First-principles data

BaPd2Al2 [P4/nmm], (103) surface; r2SCAN; WF: 3.2 eV
(11-22) 6H-BaRuO3 surface; r2SCAN; WF: 4.2 eV
indium tantalum sulfide InTaS2 [P-6m2], (0001) facet; r2SCAN; WF: 3.6 eV
Mo5Ru [P-3m1], (20-21) surface; r²SCAN+rVV10; WF: 4.0 eV
FeIr8 intermetallic [I4/mmm], (411) facet; r2SCAN; WF: 5.3 eV
uranium rhenium carbide U2Re2C3 [C2/m], (31-1) facet; r2SCAN; WF: 3.1 eV
ScPtCd [Cmcm], (130) surface; r2SCAN; WF: 3.8 eV
zirconium tungsten nitride ZrW2N4 [Pnnm], (110) facet; r2SCAN; WF: 4.5 eV
Tm5Pb3Ge [C2/m], (110) surface; r2SCAN; WF: 3.6 eV
Co3PtAl4 [P4/mmm], (201) surface; r2SCAN; WF: 4.9 eV
TbReCo intermetallic [Imma], (101) facet; r2SCAN; WF: 2.5 eV
Mg5In2Ga intermetallic [I4/mcm], (001) facet; LDA; WF: 3.9 eV
TaNbNi6 intermetallic [P4/mmm], (113) facet, without spin polarization; r2SCAN; WF: 4.7 eV
yttrium nickel indium antimonide Y3Ni3InSb2 [Imm2], (010) facet, without spin polarization; r2SCAN; WF: 3.5 eV
Mg3Hg [Pm-3m], (111) surface; r2SCAN; WF: 4.0 eV
(10-12) Ti4GeN3 surface [P63/mmc]; r²SCAN+rVV10; WF: 3.4 eV
Gd6Si3B [Amm2], (010) surface; r2SCAN; WF: 3.0 eV
Li2HfPt2Au [P4/mmm], (103) surface; r2SCAN; WF: 3.9 eV
platinum titanium oxide Pt2TiO6 [P321], (03-32) facet; r²SCAN+U; WF: 6.3 eV
calcium rhenium nitride Ca3ReN3 [Cmcm], (111) facet; r2SCAN; WF: 3.1 eV
(10-11) hexagonal close-packed Zr surface; r²SCAN+D4; WF: 3.8 eV [observed: Zr (P63/mmc): work function = 4.05 eV (photoelectric measurement)]
Ni2Cu3Be4Ga [P4/mmm], (001) surface, no spin; r2SCAN; WF: 4.7 eV
ZrTl3 [I4/mmm], (114) surface; r²SCAN+rVV10; WF: 4.0 eV
iron beryllium silicide FeBe2Si3 [I4cm], (100) facet, without spin polarization; r2SCAN; WF: 5.0 eV